DFT results

In7GaTe3Se5 (space group P3m1) (+1.5% isotropic strain within the (0001) plane) was studied in r2SCAN+D3(BJ), where its computed energy band gap equals 0.21 eV. Within HSE06 hybrid DFT, BaCuBiS3 (space group P21/m) (+1.5% uniaxial strain along [010]) is found to have a computed energy band gap of 1.79 eV. Within HSE06 hybrid DFT, KMnBiCl6 (space group P312) (spins alternating (10-10) planes) is found to have a computed energy band gap of 4.76 eV. Within HSE06 hybrid DFT, Ca2ZrO4 (space group I4/mmm) is found to have a computed energy band gap of 4.66 eV. HfTiNbGa (space group P4mm) was studied in HSE06 hybrid DFT, where its computed energy band gap equals 0.00 eV. Ta5RuGe2 (space group P-4m2) was studied in r2SCAN meta-GGA, where its computed energy band gap equals 0.00 eV. URhAl (space group P-62m) was studied in TM, where its computed energy band gap equals 0.00 eV. As measured, it has a band gap of 0 eV (a metal, no gap). Within HSE06 hybrid DFT, CaPt4Ag (space group F-43m) is found to have a computed energy band gap of 0.00 eV. GaAl2P3 (space group P3m1) (under uniaxial strain of +1.6% in the [0001] direction, other dimensions fixed) was studied in DFT-LDA, where its computed energy band gap equals 1.40 eV. C8H9NOS (space group P-1) (4.5 GPa) was studied in HSE06+D3, where its computed energy band gap equals 4.34 eV. NbV4Ir (space group F-43m) was studied in HSE06 hybrid DFT, where its computed energy band gap equals 0.00 eV. Within HSE06 hybrid DFT, Cd3Zn2STe4 (space group Cm) (2 GPa) is found to have a computed energy band gap of 1.71 eV. RbInMo2O8 (space group P-3m1) was studied in RS-DDH, where its computed energy band gap equals 7.36 eV. AgCu2Al4 (space group R-3m) (keeping the AgCu2Sn4 lattice) was studied in HSE06 hybrid DFT, where its computed energy band gap equals 0.00 eV. Within HSE06 hybrid DFT, Sr2AuSb (space group Fm-3m) is found to have a computed energy band gap of 0.87 eV. Cd3STe2 (space group Imm2) (-3% biaxial strain in the (001) plane, other dimensions held) was studied in r2SCAN+rVV10, where its computed energy band gap equals 1.07 eV.